DFT results

- Ta [Fm-3m]: DFT (PBEsol) average volume per atom 18.2 Å³/atom; vs lab value: Ta (P-421m): volume = 18.44 Å³/atom (295 K, diffraction)
- TiW2 [Cmmm], +0.75% biaxial strain in the (001) plane: revPBE average volume per atom 16.4 Å³/atom